First-principles data

Compound & Space group & Case & lab value & Functional & Volume [Å³ per atom] \\
\hline
cubic PbTiO3 & No. 221 & - & PbTiO3 (P4mm): volume = 12.66 Å³/atom (90 K, diffraction) & PBEsol & 12.0 \\
PtSn4 & No. 68 & (001)-plane biaxial strain: +0.75% & unstrained PtSn4 (Ccce): volume = 23.39 Å³/atom (diffraction) & MACE-MPA-0 (machine-learned potential) & 24.7 \\